First-principles data

MgZrInC in No. 187, neutral zirconium monovacancy ($\mathrm{V_{Zr}}$), 32-atom cell; rev-vdW-DF2; electronic DOS in a window of about ±0.4 eV centered on the Fermi energy: 0.400 states/eV per atom
C14 Laves phase TiFe$_{2}$ in No. 194; PBEsol; electronic DOS in a window of about ±0.4 eV centered on the Fermi energy: 1.308 states/eV per atom; spin polarization around the Fermi energy: -10.09 %; largest atomic spin magnetic moment: 0.909 μ_B; vs measured: ordered moment 1.4 μB (for Fe, the largest, on the 6h site, at 4 K)